compound; space group; case; theory; result; lab value
Ti2TaCo3; P4/mmm; -; GGA-PBEsol; electronic DOS in a window of about ±0.2 eV centered on the Fermi energy 0.938 states/eV per atom; -
Si₄C₃Ge; Amm2; -; PBE+D3; electronic DOS in a window of about ±0.2 eV centered on the Fermi energy 0.105 states/eV per atom; -
WNbSiGe; Pmm2; -; revTPSS; electronic DOS in a window of about ±0.2 eV centered on the Fermi energy 0.521 states/eV per atom; -
InGa₂Bi₃; P3m1; +1.6% biaxial (0001) strain at constant perpendicular cell length; PBEsol+D3; electronic DOS in a window of about ±0.2 eV centered on the Fermi energy 0.120 states/eV per atom; -
PbV₂SnO₆; Fm3̄m; -; GGA-PBEsol; "electronic DOS in a window of about ±0.2 eV centered on the Fermi energy 0.345 states/eV per atom; near-EF spin polarization 10.15 %; maximum local spin moment 0.296 μ_B"; -
W3MoIr2Cu2; Pm; -1.5% biaxial strain in the (010) plane; GGA-PBEsol; "electronic DOS in a window of about ±0.2 eV centered on the Fermi energy 0.688 states/eV per atom; total energy per atom referenced to zero strain 12.44 meV per atom; average in-plane stress (tensile positive) -9.456 GPa"; -
TiW3N2; Imm2; -; DFT-LDA; electronic DOS in a window of about ±0.2 eV centered on the Fermi energy 0.364 states/eV per atom; -
C54 titanium disilicide; Fddd; +1.2% uniaxial deformation along [100]; GGA-PBE; electronic DOS in a window of about ±0.2 eV centered on the Fermi energy 0.354 states/eV per atom; -
CoNiCu₂; P4mm; (001)-plane biaxial strain: -3.6%; r²SCAN; "electronic DOS in a window of about ±0.2 eV centered on the Fermi energy 0.639 states/eV per atom; average Fermi velocity 3.999 10⁵ m/s; near-EF spin polarization -55.18 %; maximum local spin moment 1.864 μ_B"; -
CoPd₃Ni₂; Amm2; -; RPBE; "electronic DOS in a window of about ±0.2 eV centered on the Fermi energy 1.428 states/eV per atom; near-EF spin polarization -78.84 %; maximum local spin moment 2.026 μ_B"; -
PtAgCuAl; Pmmm; +0.8% uniaxial deformation along [010]; r²SCAN; "electronic DOS in a window of about ±0.2 eV centered on the Fermi energy 0.336 states/eV per atom; average Fermi velocity 7.864 10⁵ m/s; total energy per atom referenced to zero strain 0.035 meV per atom; tension-positive uniaxial stress 0.564 GPa"; -
TaHfC₂; P6̄m2; -; GGA-PBE; "electronic DOS in a window of about ±0.2 eV centered on the Fermi energy 0.536 states/eV per atom; average Fermi velocity 4.125 10⁵ m/s"; -
CrMoN₂; Pmm2; (001)-plane biaxial strain: -1%; GGA-PBE; "electronic DOS in a window of about ±0.2 eV centered on the Fermi energy 0.634 states/eV per atom; average Fermi velocity 3.476 10⁵ m/s; total energy per atom referenced to zero strain 4.682 meV per atom; average in-plane stress (tensile positive) -8.100 GPa"; -
Zr₆CN₃; R3; (0001)-plane biaxial strain: -4.5%; GGA-PBEsol; electronic DOS in a window of about ±0.2 eV centered on the Fermi energy 0.631 states/eV per atom; -
tungsten mononitride; P6₃mc; -; DFT-LDA; "electronic DOS in a window of about ±0.2 eV centered on the Fermi energy 0.645 states/eV per atom; GH 78.83 GPa; modulus of elasticity (Hill average) 219.3 GPa; relative energy E_rel vs. the WC-type polymorph 84.05 meV per atom"; WN (phase not stated): Young's modulus = 390 GPa (single crystal)
CSi₉; R3m; -; GGA-PBEsol; electronic DOS in a window of about ±0.2 eV centered on the Fermi energy 0.060 states/eV per atom; -
B2 ruthenium aluminide; -; -; LDA (VWN); "electronic DOS in a window of about ±0.2 eV centered on the Fermi energy 0.777 states/eV per atom; average Fermi velocity 5.678 10⁵ m/s"; -
CoPdPt2Ni4; Pmmm; -; GGA-PBEsol; "electronic DOS in a window of about ±0.2 eV centered on the Fermi energy 1.345 states/eV per atom; near-EF spin polarization -55.02 %; maximum local spin moment 1.838 μ_B"; -
CoPt₂NiGe₄; Pm; -1.6% uniaxial deformation along [100]; GGA-PBEsol; "electronic DOS in a window of about ±0.2 eV centered on the Fermi energy 0.378 states/eV per atom; total energy per atom referenced to zero strain 1.826 meV per atom; tension-positive uniaxial stress -2.379 GPa"; -
TiCrC2; R-3m; -2.4% uniaxial strain along [0001]; GGA-PBE; "electronic DOS in a window of about ±0.2 eV centered on the Fermi energy 0.584 states/eV per atom; average Fermi velocity 2.607 10⁵ m/s; total energy per atom referenced to zero strain 7.910 meV per atom; tension-positive uniaxial stress -11.18 GPa"; -
HfZr; Cm; same cell size and shape as HfTi; GGA-PBEsol; electronic DOS in a window of about ±0.2 eV centered on the Fermi energy 0.861 states/eV per atom; -
Li₂NCl; P6̄m2; -; DFT-LDA; electronic DOS in a window of about ±0.2 eV centered on the Fermi energy 0.149 states/eV per atom; -
Sr₂CuS₃; P6̄; same cell size and shape as Ba₂CuS₃; GGA-PBE; "electronic DOS in a window of about ±0.2 eV centered on the Fermi energy 0.669 states/eV per atom; near-EF spin polarization -46.43 %; maximum local spin moment 0.341 μ_B"; -
Ru₂Co₃Ni₃; P4mm; -; GGA-PBEsol; "electronic DOS in a window of about ±0.2 eV centered on the Fermi energy 1.437 states/eV per atom; near-EF spin polarization -13.25 %; maximum local spin moment 1.686 μ_B"; -
rock-salt silicon carbide; Fm3̄m; -; GGA-PBE; "electronic DOS in a window of about ±0.2 eV centered on the Fermi energy 0.150 states/eV per atom; average Fermi velocity 5.172 10⁵ m/s; GH 201.5 GPa; modulus of elasticity (Hill average) 475.1 GPa; C11 384.4 GPa; C12 177.9 GPa"; "SiC (phase not stated): shear modulus = 170 GPa (polycrystal, 298 K); SiC (α, P63mc): Young's modulus = 466 GPa (ceramic, sintered, Hexoloy)"
beta′-TaRu; -; -; MS2; "electronic DOS in a window of about ±0.2 eV centered on the Fermi energy 0.989 states/eV per atom; average Fermi velocity 4.928 10⁵ m/s"; -
platinum; -; -; TPSS; "electronic DOS in a window of about ±0.2 eV centered on the Fermi energy 1.810 states/eV per atom; average Fermi velocity 4.232 10⁵ m/s; GH 59.88 GPa; modulus of elasticity (Hill average) 167.4 GPa; C11 332.2 GPa; C12 242.4 GPa"; shear modulus = 62 GPa, Young's modulus = 173 GPa (293 K, 99.9% Pt), C11 = 358 GPa (extrapolated to 0 K), C12 = 251 GPa (fcc)
AlGaBi₂; P4/mmm; -; GGA-PBE; electronic DOS in a window of about ±0.2 eV centered on the Fermi energy 0.560 states/eV per atom; -
FeCo₂PdNi₄; P4̄m2; -; RPBE; "electronic DOS in a window of about ±0.2 eV centered on the Fermi energy 1.178 states/eV per atom; near-EF spin polarization -74.82 %; maximum local spin moment 2.788 μ_B"; -
CoNiGeSi; Pmn2₁; same cell size and shape as NiPtGeSi; GGA-PBEsol; electronic DOS in a window of about ±0.2 eV centered on the Fermi energy 0.453 states/eV per atom; -
RuCo₂Ni; Pmm2; -; revPBE; "electronic DOS in a window of about ±0.2 eV centered on the Fermi energy 1.192 states/eV per atom; average Fermi velocity 2.357 10⁵ m/s; near-EF spin polarization -9.26 %; maximum local spin moment 1.826 μ_B"; -
ReNiGe; F4̄3m; -; rSCAN; "electronic DOS in a window of about ±0.2 eV centered on the Fermi energy 0.545 states/eV per atom; average Fermi velocity 4.096 10⁵ m/s; near-EF spin polarization 14.05 %; maximum local spin moment 1.906 μ_B"; -